r2SCAN predicts that ScGaAl2O6 in R3 has a bulk modulus of 224 GPa.
PBEsol predicts that cubic ordered Sn0.5Ge0.5 in #216 has a bulk modulus of 52 GPa.
PET-OMat-S+D3(BJ) (machine-learned potential) predicts that rhombohedral As1 I6 La1 in #146 has a bulk modulus of 11 GPa.
MACE-MPA-0 (machine-learned potential) predicts that orthorhombic ordered TiGa0.5Al0.5 in #47 has a bulk modulus of 121 GPa.
PET-OMAD-S (machine-learned potential) predicts that Li2MgAg4Zn in R-3m has a bulk modulus of 67 GPa.
Experimentally, BaTiO3 (Pm-3m) has a bulk modulus of 200 GPa (cubic perovskite). r2SCAN gives cubic BaTiO3 a bulk modulus of 182 GPa.
PET-OMat-S+D3(BJ) (machine-learned potential) gives monoclinic ordered W0.5Mo0.5Te2 in #8 a bulk modulus of 50 GPa.
When Ga1 P1 (F-43m) is measured, the bulk modulus is 87.5 GPa (zinc blende, single crystal, single-crystal XRD in diamond anvil cell). PBE gives Ga1 P1 a bulk modulus of 75 GPa.
PBEsol gives monoclinic ordered Ga0.25Al0.75Sb0.75As0.25 in #6 a bulk modulus of 57 GPa.
SevenNet-0 (machine-learned potential) predicts that tetragonal Co1 Cu1 Ni1 Ru1 in #119 has a bulk modulus of 202 GPa.
MACE-MPA-0 (machine-learned potential) gives monoclinic La1 Nb1 O8 Ta1 Y1 in #5 a bulk modulus of 130 GPa.
PBEsol predicts that cubic Cl6 Cs1 Rb1 Sn1 in #216 has a bulk modulus of 12 GPa.
SevenNet-l3i5+D3(BJ) (machine-learned potential) gives tetragonal ordered Ta0.5Nb0.5PO5 in #99 a bulk modulus of 119 GPa.
PBE+D3(BJ) predicts that trigonal ordered InSe0.5S0.5 in #164 has a bulk modulus of 30 GPa.
GFN1-xTB (tight binding) predicts that Ga4AsP3 in P-43m has a bulk modulus of 67 GPa.
LDA predicts that rhombohedral Ge1 Sb2 Se1 Te3 in #160 has a bulk modulus of 46 GPa.